First-principles data

DFT-PBEsol run on Mo2MnVPt4 (Cmmm), on the lattice of Ta2MnVPt4 finished: calculated band-gap energy = 0.00 eV
hybrid DFT (HSE06) run on Mg2CdZnO4 (R-3m) finished: calculated band-gap energy = 3.42 eV
r2SCAN+D3(BJ) run on monoclinic ordered MgBr0.5I1.5 (Pm, No. 6) finished: calculated band-gap energy = 4.21 eV
DFT (r2SCAN) run on fluorite-type Cl2Sr (Fm-3m, No. 225) finished: calculated band-gap energy = 5.94 eV [measured: band gap = 7.5 eV (Cl K and L2)]
DFT-PBEsol run on orthorhombic AlHf2Si2 (Immm, No. 71), +0.8% biaxial strain in the (010) plane finished: calculated band-gap energy = 0.00 eV
hybrid DFT (HSE06) run on InAl5As6 (C222) finished: calculated band-gap energy = 2.10 eV
SCAN run on cubic Sr (Fm-3m, No. 225) finished: calculated band-gap energy = 0.00 eV [measured: band gap = 0 eV (a metal, no gap)]
DFT-PBEsol run on Hg4MgSeTe4 (R3m) finished: calculated band-gap energy = 0.00 eV
r2SCANh+SOC run on BaSnO3 (C2/m) finished: calculated band-gap energy = 3.66 eV [measured: BaSnO3 (cubic perovskite, Pm-3m): band gap = 2.99 eV (single crystal, 297 K, indirect, optical transmission)]
optB88-vdW run on fluorite CeO2, +1.5% shear strain between [001] and [110] finished: calculated band-gap energy = 0.74 eV [measured: unstrained CeO2 (Fm-3m): band gap = 3.2 eV (approximate value)]
MS0 run on rhombohedral ordered Sn0.3Ge0.1Si0.6 (R3m, No. 160), +3.38% shear strain between [0001] and [11-20] finished: calculated band-gap energy = 0.26 eV
HISS run on monoclinic IrNb (P2/m, No. 10) finished: calculated band-gap energy = 0.00 eV [measured: IrNb (phase not stated): band gap = 0 eV (a metal, no gap)]
DFT (r2SCAN) run on Rb3NbSeTe3 (R3m), +1.2% biaxial strain in the (0001) plane finished: calculated band-gap energy = 1.51 eV
DFT (r2SCAN) run on rhombohedral AsMg2Pt3 (R-3m, No. 166), on the lattice of Mg2Ni3As finished: calculated band-gap energy = 0.00 eV
SOGGA11 run on SnSi2 (I41/amd) finished: calculated band-gap energy = 0.00 eV
HSE06+D3 run on BiNO2F6 (Cmmm), at 6 GPa finished: calculated band-gap energy = 5.17 eV
hybrid DFT (HSE06) run on tetragonal AuGaTe2 (I-42d, No. 122) finished: calculated band-gap energy = 0.26 eV
DFT-PBEsol run on rhombohedral Al5W (R32, No. 155) finished: calculated band-gap energy = 0.00 eV
r2SCAN+SOC run on orthorhombic ordered Cd0.6Hg0.4S0.8Te0.2 (Imm2, No. 44) finished: calculated band-gap energy = 0.15 eV
hybrid DFT (HSE06) run on orthorhombic CuO2Sr finished: calculated band-gap energy = 0.00 eV [measured: optical gap = 1.42 eV (roughly, for light polarised along the Cu–O chains, at 300 K, by optical absorption and photoreflectance, on a single crystal)]
hybrid DFT (HSE06) run on orthorhombic B4Mn (Pnnm, No. 58) finished: calculated band-gap energy = 0.00 eV
DFT-PBEsol run on Cd5SnS4Se2 (P-3m1) finished: calculated band-gap energy = 0.00 eV
hybrid DFT (HSE06) run on tetragonal ordered PtS0.5Se0.5 (P-4m2, No. 115), -2% uniaxial strain along [110] (remark: doubtful: the k-points may have missed a band edge, or a crossing of bands) finished: calculated band-gap energy = 1.45 eV
hybrid DFT (HSE06) run on trigonal AlF6LiRb2 (P-3m1, No. 164), -3% biaxial strain in the (11-20) plane, other dimensions held finished: calculated band-gap energy = 9.53 eV